Relaxed structures from a DFT study of Co on Zr's site in ZrO2 (P42/nmc)

They can include metastable forms and reference structures, such as a clean host or a free molecule. Learned potentials proposed many of the starting structures, and made any amorphous part.

A periodic cell (CoO40Zr19, charge +7), relaxed in DD-RSH-CAM with forces of up to 0.17 eV/Å left:
60
Lattice="3.6008 7.2017 -5.2272 3.6008 7.2017 5.2272 7.2017 -3.6008 -5.2272" pbc="T T T"
O 10.052 2.908 -8.025
O 10.085 5.931 -7.961
O 8.015 4.383 -7.611
Zr 9.714 4.389 -6.46
O 6.247 6.253 -5.507
O 6.106 2.667 -5.423
O 9.993 2.668 -5.368
O 13.411 9.976 -5.43
O 9.912 6.169 -5.331
O 8.071 1.003 -5.133
O 8.092 4.408 -5.085
O 11.743 8.04 -5.041
O 8.106 8.078 -4.839
Zr 4.379 6.326 -4.188
Zr 7.966 -0.752 -4.113
Zr 8.211 6.206 -4.068
Zr 8.181 9.979 -4.096
Zr 4.551 2.933 -3.962
Zr 8.04 2.692 -3.906
Zr 11.791 6.286 -3.851
Zr 11.718 9.863 -3.933
Zr 4.612 -1.135 -3.664
O 6.053 7.102 -3.023
O 6.107 9.386 -3.029
O 2.83 2.627 -2.83
O 6.279 2.636 -2.772
O 9.896 6.465 -2.761
O 9.845 9.776 -2.834
O 9.767 2.774 -2.744
O 4.641 4.606 -2.608
O 7.853 11.553 -2.563
O 8.087 0.782 -2.501
O 7.991 4.689 -2.506
O 11.908 8.164 -2.481
O 5.633 8.261 -2.391
O 4.544 0.469 -2.157
O 7.969 8.249 -1.606
Zr 2.902 4.577 -1.375
Zr 10.15 8.173 -1.374
Zr 9.705 11.672 -1.434
Zr 6.345 4.268 -1.318
Zr 9.825 4.646 -1.321
Zr 6.167 11.813 -1.296
Zr 6.335 0.752 -1.238
Zr 2.713 0.948 -1.249
O 6.466 6.445 -0.929
Co 6.392 8.179 -0.645
O 6.365 9.899 -0.285
O 6.315 2.575 -0.189
O 2.784 2.817 -0.24
O 9.754 6.463 -0.097
O 7.987 11.764 0.03
O 4.701 4.572 0.065
O 0.819 1.006 0.172
O 7.984 4.508 0.187
O 4.78 8.044 0.214
O 7.543 8.009 0.743
Zr 4.342 6.281 1.412
O 6.201 6.04 2.199
O 4.46 8.121 2.831

A periodic cell (CoO40Zr19, charge +6, net moment 3 μB), relaxed in DD-RSH-CAM:
60
Lattice="3.6008 7.2017 -5.2272 3.6008 7.2017 5.2272 7.2017 -3.6008 -5.2272" pbc="T T T"
O 10.024 2.894 -8.052
O 10.082 6.006 -7.999
O 8.037 4.479 -7.654
Zr 9.698 4.431 -6.474
O 6.019 2.649 -5.573
O 6.293 6.278 -5.564
O 13.424 10.031 -5.459
O 9.949 2.686 -5.352
O 9.886 6.201 -5.341
O 4.416 4.622 -5.16
O 8.091 1.006 -5.136
O 8.004 4.4 -5.102
O 11.855 7.989 -5.067
O 8.069 8.069 -4.898
Zr 8.042 -0.751 -4.088
Zr 7.987 6.197 -4.07
Zr 4.529 6.338 -4.08
Zr 8.157 9.936 -4.09
Zr 4.504 2.921 -4.021
Zr 11.762 9.917 -3.987
Zr 8.101 2.694 -3.902
Zr 11.579 6.34 -3.788
O 6.187 9.668 -3.114
O 9.967 9.938 -2.966
O 6.274 2.735 -2.914
O 6.258 6.625 -2.903
O 9.83 2.718 -2.77
O 9.772 6.517 -2.774
O 4.544 4.523 -2.572
O 8.06 0.884 -2.49
O 8.068 4.57 -2.487
O 11.865 8.126 -2.489
O 7.955 11.621 -2.538
O 4.592 0.61 -2.271
O 8.199 8.434 -2.279
Co 6.308 8.327 -1.879
Zr 2.739 0.927 -1.386
Zr 6.321 4.242 -1.429
Zr 2.857 4.641 -1.365
Zr 10.138 8.161 -1.402
Zr 9.76 11.659 -1.444
Zr 6.341 0.72 -1.274
Zr 9.817 4.647 -1.292
Zr 6.197 11.904 -1.34
O 4.621 7.979 -1.073
O 6.611 9.866 -0.577
O 2.881 2.821 -0.46
O 6.335 2.557 -0.315
O 7.062 7.246 -0.264
O 9.847 6.419 -0.169
O 4.778 4.658 0.068
O 7.946 4.545 0.157
O 0.917 0.984 0.287
O 4.675 8.087 0.33
O 7.856 7.944 0.452
Zr 4.386 6.225 1.408
Zr 8.206 6.112 1.509
O 6.342 9.738 2.094
O 6.231 6.244 2.256
O 4.4 8.2 2.854

A periodic cell (CoO40Zr19, charge +6, atomic moments summing to 1 μB), relaxed in r2SCAN with forces of up to 0.15 eV/Å left:
60
Lattice="3.6008 7.2017 -5.2272 3.6008 7.2017 5.2272 7.2017 -3.6008 -5.2272" pbc="T T T"
O 9.984 2.888 -8.065
O 10.036 6.008 -8
O 7.966 4.489 -7.697
Zr 6.169 4.383 -6.588
Zr 9.669 4.458 -6.526
O 6.056 6.218 -5.681
O 13.414 9.952 -5.489
O 9.975 2.699 -5.381
O 6.202 2.653 -5.338
O 9.898 6.231 -5.326
O 8.135 0.956 -5.155
O 8.022 4.467 -5.096
O 11.959 7.879 -5.11
O 8.022 8.032 -5.115
Zr 4.372 6.232 -4.185
Zr 8.105 -0.807 -4.055
Zr 8.095 2.693 -3.978
Zr 8.05 9.777 -3.959
Zr 8.17 6.285 -3.944
Zr 11.725 9.845 -3.948
Zr 11.693 6.311 -3.793
Zr 4.68 2.879 -3.697
O 6.144 6.775 -3.221
O 2.79 2.666 -2.893
O 9.817 2.708 -2.777
O 9.957 6.4 -2.753
O 6.192 9.54 -2.818
O 9.872 9.82 -2.803
O 6.427 2.757 -2.68
O 4.657 0.805 -2.49
O 8.077 0.827 -2.545
O 4.627 4.617 -2.481
O 11.83 8.152 -2.493
O 7.991 11.629 -2.517
O 8.064 4.713 -2.446
O 8.125 8.01 -2.448
Co 6.412 7.831 -1.827
Zr 2.74 0.862 -1.414
Zr 10.052 8.158 -1.399
Zr 6.218 11.836 -1.414
Zr 6.359 0.754 -1.285
Zr 2.827 4.552 -1.319
Zr 9.868 4.644 -1.286
Zr 6.389 4.329 -1.213
O 4.664 8.084 -1.199
O 6.626 6.475 -0.747
O 6.844 8.945 -0.409
O 2.746 2.749 -0.254
O 6.421 2.499 -0.139
O 9.747 6.478 -0.134
O 7.844 11.555 0.11
O 0.764 0.972 0.231
O 4.686 4.497 0.157
O 8.036 4.493 0.188
O 4.696 8.077 0.232
O 7.811 8.377 0.269
Zr 4.402 6.196 1.373
Zr 8.191 6.181 1.399
O 6.281 6.372 2.151
O 4.455 8.12 2.796
